DFT results

1. BaPbHf2O6 [P4/mmm]: SevenNet-0 (machine-learned potential) lowest optical phonon at the zone centre (negative if imaginary) -85.83 cm⁻¹
2. cubic Li3Bi [Fm-3m], -0.75% uniaxial strain along [111]: r2SCAN lowest optical phonon at the zone centre (negative if imaginary) 155.9 cm⁻¹
3. hcp ruthenium [P63/mmc], (10-10)-plane biaxial strain: -2.4%, cell clamped out of plane: EAM (force field) lowest optical phonon at the zone centre (negative if imaginary) 84.03 cm⁻¹
4. Ba3Ti2SnO9 [Amm2]: rigid-ion Morse (force field) (remark: doubtful) lowest optical phonon at the zone centre (negative if imaginary) 94.21 cm⁻¹
5. B2 cesium chloride, -0.75% biaxial strain parallel to (111): PBE lowest optical phonon at the zone centre (negative if imaginary) 71.21 cm⁻¹, mean electronic relative permittivity 2.762 [observed: unstrained CsCl (Pm-3m): electronic permittivity 2.6]
6. BaCa2Sn3O9 [P4/mmm]: MACE-MPA-0 (machine-learned potential) lowest optical phonon at the zone centre (negative if imaginary) -135.1 cm⁻¹
7. Mg2ZnGe [Cmcm]: SevenNet-0 (machine-learned potential) (remark: doubtful: it relaxed to a cell whose proportions differ from the given one's by over 8%) lowest optical phonon at the zone centre (negative if imaginary) 55.75 cm⁻¹
8. magnesium metagermanate (MgGeO3) [R32]: PBEsol lowest optical phonon at the zone centre (negative if imaginary) 210.1 cm⁻¹, mean electronic relative permittivity 3.808, long-wavelength refractive index (mean over directions) 1.951, birefringence (extraordinary less ordinary index) 0.036 [observed: MgGeO3 (phase not stated): refractive index 1.759 (at 589 nm, greatest principal value)]
9. boron nitride (BN) [Fmm2], -0.75% biaxial strain parallel to (010): rev-vdW-DF2 lowest optical phonon at the zone centre (negative if imaginary) 740.3 cm⁻¹
10. PdF2 [P42/mnm], on the lattice of CoF2: PBEsol lowest optical phonon at the zone centre (negative if imaginary) -149.7 cm⁻¹
11. cubic SrTiO3 [Pm-3m], at 16 GPa: PET-MAD-S 1.6 (machine-learned potential) lowest optical phonon at the zone centre (negative if imaginary) 156.0 cm⁻¹
12. Hf2Ti2VSi3 [Pm]: PET-OMat-S (machine-learned potential) lowest optical phonon at the zone centre (negative if imaginary) 101.4 cm⁻¹
13. lithium aluminum disulfide (LiAlS2) [R3m]: PBEsol lowest optical phonon at the zone centre (negative if imaginary) 81.92 cm⁻¹, mean electronic relative permittivity 4.572
14. hexagonal lanthana, at p = 9 GPa: PBEsol lowest optical phonon at the zone centre (negative if imaginary) 116.2 cm⁻¹, mean electronic relative permittivity 5.006 [observed: La2O3 (P-3m1) at ambient pressure: electronic permittivity 4 (refractive index squared)]
15. lead carbonate (PbCO3) [R3m]: r2SCAN lowest optical phonon at the zone centre (negative if imaginary) 93.97 cm⁻¹
16. LaCuOTe [P4/nmm]: PBEsol lowest optical phonon at the zone centre (negative if imaginary) 23.68 cm⁻¹